| Crystal | Symmetry | System | expt. | Functional | Remark | Result |
|---|---|---|---|---|---|---|
| intermetallic Ti₃Al | P6₃/mmc | ε_[0001] = +1%, uniaxial | unstrained Ti3Al (P63/mmc): band gap 0 eV (metallic, no gap) | r2SCAN | - | calculated band gap 0.0 eV |
| lead zirconium oxide (PbZrO₃) | P4mm | +1.5% biaxial strain in (001), no Poisson relaxation | - | MACE-MPA-0 (machine-learned potential) | without LO-TO splitting | highest zone-center phonon 528 cm-1 |
| intermetallic CoNiAl₂ | P4/mmm | -1.2% (110) biaxial strain | - | LAK | - | density of states within about 0.2 eV of the Fermi level 0.265 states/eV per atom; mean Fermi velocity 7.193 10⁵ m/s; spin polarisation near the Fermi level 14.37 %; largest spin moment on one atom 1.162 μB |
| ordered W₀.₇₅Mo₀.₂₅S₂ | - | 2D form | - | HSE06@PBE | - | calculated smallest direct gap 2.383 eV |
| intermetallic TaRe | Cmmm | - | - | r2SCAN | - | volume 16 Å³/atom |
| yttrium indium aluminum antimonide (YInAlSb₃) | I4mm | - | - | PET-OMAD-S (machine-learned potential) | - | volume 27 Å³/atom |
| tantalum tin sulfide (TaSnS₈) | P422 | - | - | PET-OMat-S (machine-learned potential) | - | lowest optical phonon at the zone centre (negative if imaginary) 45.53 cm⁻¹ |
| InGa2AlO6 | R3 | +1% biaxial strain in the (0001) plane | - | PBE0@PBE | - | calculated band gap 4.5 eV |
| cubic Rb₂TeBr₆ | - | - | a = 10.713 Å (X-ray diffraction) | PBE | - | density 3.781 g/cm³; mean distance to the nearest neighbour 3.003 Å; lattice constant a 11.10 Å; mean distance from the Br site to its first shell of neighbours 2.740 Å |
| WAsBr | - | 2D form, biaxially strained in plane by +0.5% | - | HSE06@PBE | - | calculated smallest direct gap 1.455 eV |
| cubic perovskite CsHgF₃ | Pm-3m | - | - | HSE06+D3(BJ) | - | calculated smallest direct gap 4.498 eV |
| NiPt | R-3m | - | - | PBEsol | - | volume 13 Å³/atom |